Computed values

1. theta-Al2O3: LDA volume per atom 9.3 A^3/atom [measured: volume 9.37 Å³/atom (diffraction)]
2. YAg2Zn2 (space group I4/mmm), -1.2% (110) biaxial strain: HSE06 volume per atom 19.5 A^3/atom
3. WNbRuCu (space group P2/m): HSE06 volume per atom 14.6 A^3/atom
4. Ta2Nb2CN (space group P-3m1): WC volume per atom 13.6 A^3/atom